HSE03 run on ZnSnPAs(010) surface in Cc, No. 9, slab thickness = 12.3 Å finished: calculated smallest direct gap = 1.216 eV
DFT (PBE) run on HfSSe in P3m1, sheet, 1 layer finished: calculated smallest direct gap = 1.595 eV
DFT (PBE) run on Si3C2Ge(100) surface in Imm2, No. 44, slab thickness = 9.7 Å finished: calculated smallest direct gap = 0.703 eV
HSE06 hybrid DFT run on B1 LuN(001) surface, slab thickness = 14.1 Å finished: calculated smallest direct gap = 1.084 eV [experiment: bulk LuN (Fm-3m): smallest direct gap 1.6 eV (optical interband edge)]